Calculated properties

formula, space group, system, method, remark, result, experiment
CsScH2P2O8, #14, -, PBEsol, -, total (electronic + ionic) dielectric constant 8.6, -
FrKScAgCl6, F-43m, -, r²SCAN, -, calculated minimum vertical band gap 3.609 eV, -
MgPb3Sn2S6, #156, -, PBEsol, without LO-TO splitting, highest optical phonon frequency at Γ 274 1/cm, -
Cd4Zn4Se7Te, #25, -, GW (G₀W₀@HSE06), -, calculated E_gap 1.79 eV, -
ZnGa2SnO6, #146, -, DD-r2SCANH, -, optical absorption threshold at 10 per micron 5.784 eV; reflectance (589 nm) 9.235 %; refractive index n (λ = 589 nm) 1.873; k at 589 nm 0.000; refractive index n (λ = 193 nm) 2.148; k at 193 nm 0.250, -
LiICl2, #194, at a pressure of 1 GPa, N12-SX, -, calculated minimum vertical band gap 1.975 eV; hole eff. mass (directional harmonic avg.) 0.884 mₑ; median of the optical transition energies 9.168 eV, -
cubic perovskite monostrontium ruthenate, -, -, PBEsol, doubtful, volume 12.0 Å³/atom, SrRuO3 (Pnma): volume = 12.08 Å³/atom (diffraction)
CrMnGe, #194, -, PBEsol, -, N(E) within ~0.2 eV of E_F 1.324 states/eV per atom; spin polarization near E_F -8.37 %; largest local magnetic moment (spin contribution) 1.190 μ_B; magnetocrystalline anisotropy K per atom (K > 0 for an easy axis) 0.015 meV atom⁻¹; magnetocrystalline anisotropy energy density (positive for an easy axis) 0.202 MJ/m³; orbital magnetic moment μ_L of the most magnetic species 0.027 μ_B, -
Ni2Pd8Ga, C2/m, spins alternating (110) planes, r²SCAN, -, magnetization M 0.00 Bohr magnetons per atom, -
Ni3Fe2Co2, #44, -, PBEsol+DMFT, -, largest persistent d-electron local moment in the paramagnet 2.177 μ_B; largest unscreened (instantaneous) d-shell local moment 2.556 μ_B, -
Pb3SnS4, #15, -, HSE06, -, volume 26.1 Å³/atom, -
La3AuN3, #123, +1.5% [100] uniaxial strain, PBEsol, -, N(E) within ~0.2 eV of E_F 0.266 states/eV per atom; strain-induced change in total energy 1.921 meV atom⁻¹; σ_uniaxial (tensile > 0) 2.305 GPa, -